Computed values

rutile SnO2 (space group P42/mnm)
functional: RPBE
elastic constant C44: 80.61 GPa
Poisson's ratio (Hill average): 0.279
longitudinal speed of sound in a polycrystal: 6.397 km/s
transverse speed of sound in a polycrystal: 3.541 km/s
elastic Debye temperature: 500.5 K
measured: C44 103.1 GPa (cassiterite (rutile structure), 298 K), Poisson's ratio 0.29 (298 K), longitudinal speed of sound 6.95 km/s (cassiterite, mean value for mineral), transverse speed of sound 3.4 km/s (cassiterite), Debye temperature 555 K (single crystal, from elastic constants, from ultrasonic elastic constants)